DFT results

PBEsol predicts that CuAlNBr (I2_12_12_1, orthorhombic) (+0.8% (001) biaxial strain) has an energy relative to the unstrained cell of 1.179 meV/atom and a mean in-plane stress, positive in tension of 1.498 GPa. r²SCAN gives TiTa2Si6 (C222, orthorhombic) (uniaxial strain ε = -3% along [010]) a density of states within about 0.2 eV of the Fermi level of 0.216 states/eV per atom, an energy relative to the unstrained cell of 15.97 meV/atom and a uniaxial stress, positive in tension of -12.33 GPa. PBE+D3(BJ) gives SrAu2 (P6/mmm, hexagonal) (-1.5% (0001) biaxial strain) a volume of 24.6 Å³ per atom. When unstrained SrAu2 (Imma) is measured, the volume is 24.15 Å³/atom (diffraction). GFN1-xTB (tight binding) predicts that B4NP2As (Amm2) has a calculated smallest direct gap of 0.621 eV. PBE gives CaIn2Se4 (I-4, tetragonal) an electron effective mass of 0.21 electron masses. PET-MAD-S 1.6 (machine-learned potential) predicts that Ag5PS4Cl2 (Amm2, orthorhombic) ([001]–[100] shear strain: +3.38%) has an energy relative to the unstrained cell of 0.859 meV/atom and a shear stress of 0.347 GPa. PBE predicts that ScAlP2 (P3m1) has a calculated smallest direct gap of 1.794 eV. PBE predicts that Pd5TlSe (P4/mmm, tetragonal) has a density of states within about 0.2 eV of the Fermi level of 0.455 states/eV per atom. SevenNet-l3i5+D3(BJ) (machine-learned potential) predicts that Sn4S7Se (Pm, monoclinic) (uniaxial strain ε = +1.5% along [100]) has an energy relative to the unstrained cell of 1.482 meV/atom and a uniaxial stress, positive in tension of 1.345 GPa. HSE03 predicts that Ti4Cr3N7 (C2/m, monoclinic) has a calculated band gap of 0.00 eV. PBEsol gives BAl3Sb2As2 (Amm2) a calculated band gap of 0.00 eV. GW (G0W0 from PBE) gives LiCNS (P6_3mc, hexagonal) a calculated smallest direct gap of 7.143 eV. AM05 predicts that CuNiCl4 (Cmmm) (remark: doubtful: it relaxed to a cell whose proportions differ from the given one's by over 8%) has a density of states within about 0.2 eV of the Fermi level of 0.713 states/eV per atom, a spin polarisation near the Fermi level of 43.17 % and a largest spin moment on one atom of 0.914 μB. GFN1-xTB (tight binding) predicts that α-trisilicon tetranitride (uniaxial strain ε = -0.5% along [0001]) (remark: doubtful) has a hole mass (harmonic mean over directions) of 2.493 m_e. PBE predicts that TeCr3O8 (Pm) has a mean distance from the Te site to its 6 nearest neighbours of 2.114 Å. optB88-vdW gives PtZnGa2 (P-3m1, trigonal) a density of states within about 0.2 eV of the Fermi level of 0.456 states/eV per atom and a mean Fermi velocity of 8.264 10⁵ m/s. PBE predicts that Fe2PtPd3Ni2 (Amm2, orthorhombic) has a magnetic moment of 1.15 μB per atom. LAK predicts that NbMo (R-3m, rhombohedral) has a formation energy of 0.26 eV per atom. r²SCAN predicts that GaSc5N6 (Amm2, orthorhombic) (-1.5% (001) biaxial strain, out-of-plane dimension fixed) has a hole mass (harmonic mean over directions) of 0.387 m_e, an energy relative to the unstrained cell of 8.170 meV/atom and a mean in-plane stress, positive in tension of -6.356 GPa. PBE gives LiBaLaTeO6 (F-43m, cubic) a density of 6.414 g/cm³, a mean distance to the nearest neighbour of 2.139 Å, a lattice constant a of 8.066 Å and a mean distance from the La site to its 12 nearest neighbours of 2.853 Å. r²SCAN predicts that Sr2ZrTiO6 (P4mm, tetragonal) (remark: doubtful: it includes the strain energy of another functional's geometry) has an energy relative to the Pmm2 structure of 3.79 meV/atom. PBE gives Mg2Zn2S2SeTe (P1, triclinic) (-2% (001) biaxial strain) a longest distance from Zn to its first shell of neighbours of 2.622 Å and a strain normal to the (001) plane of 1.984 %. PET-OMat-S (machine-learned potential) predicts that Sr4GeBr4 (P-43m, cubic) (constrained to the Ca4GeBr4 lattice) has a lowest optical phonon at the zone centre (negative if imaginary) of 28.55 cm⁻¹. r2SCAN+D3(BJ) predicts that 4H-gallium(II) selenide (+1% uniaxial deformation along [11-20], cell otherwise fixed) has a calculated smallest direct gap of 1.318 eV. In experiments on GaSe (P63mc), the band gap is 3.5 eV (film, 1 layer, 77 K, scanning tunnelling spectroscopy).